DFT results

Formula & Symmetry & observed & Theory & Result \\
\hline
Bi2Ge3Te6 & R3m & Bi2Ge3Te6 (R-3m): band gap 0.24 eV (0 K, intrinsic conductivity against temperature) & HSE06 & calculated energy gap 0.49 eV \\
Rb2LiNiO4 & I-4 & - & r2SCAN & mass density 3.87 g/cm³; energy relative to the most stable decomposition products 158 meV/atom; atomisation energy per atom 3.61 eV/atom \\
CsCaRu4As4 & P4/mmm & - & r2SCAN+rVV10 & mass density 6.97 g/cm³; atomisation energy per atom 4.82 eV/atom; density of states at the Fermi level 0.374 per eV per atom \\
Th2Ti4H13 & R3 & - & r2SCAN & calculated energy gap 0.00 eV \\